First-principles data

delta-Pd$_2$Al$_3$ (P$\bar{3}$m1) (+1% [1$\bar{1}$00] uniaxial strain) was studied in CHGNet 0.3.0 (machine-learned potential), where its cell volume per atom equals 16.3 A^3/atom.
MgNa$_2$SnS$_4$ (P$\bar{4}$2m) was studied in r²SCAN, where its cell volume per atom equals 25.8 A^3/atom.
Within PET-OMat-S (machine-learned potential), La$_3$Pt$_2$Ge$_2$ (Immm) is found to have a cell volume per atom of 25.6 A^3/atom.
Mn$_2$Pd$_4$InSn (R$\bar{3}$m) (non-spin-polarized) was studied in GGA-PBEsol, where its cell volume per atom equals 15.1 A^3/atom.
Within WC, Sr$_2$HfTiO$_6$ (P4/mmm) is found to have a cell volume per atom of 12.9 A^3/atom.
C$_{16}$H$_{20}$S$_2$ (P$\bar{1}$) (under 2 GPa pressure) was studied in rVV10, where its cell volume per atom equals 8.2 A^3/atom.
Within r²SCAN, PbHg$_2$SSe$_2$ (P3m1) is found to have a cell volume per atom of 24.5 A^3/atom.
Within BEEF-vdW, Sr$_2$Zn$_3$Al$_5$ (P$\bar{4}$m2) is found to have a cell volume per atom of 21.6 A^3/atom.
NiAg$_2$Cu$_2$Ir$_2$ (P1) (Cm chemical order, 46% hetero-pairs) was studied in GGA-PBEsol, where its cell volume per atom equals 13.6 A^3/atom.
HfTa$_2$C (Cmmm) (+1% [100] uniaxial strain) was studied in SG4, where its cell volume per atom equals 15.8 A^3/atom.
Within LDA, CrFe$_4$Rh (F$\bar{4}$3m) (remark: doubtful) is found to have a cell volume per atom of 11.0 A^3/atom.
Measurements on MgS (Fm-3m) find a volume of 17.61 Å³/atom (diffraction). NiAs-type magnesium sulphide was studied in GGA-PBEsol, where its cell volume per atom equals 17.5 A^3/atom.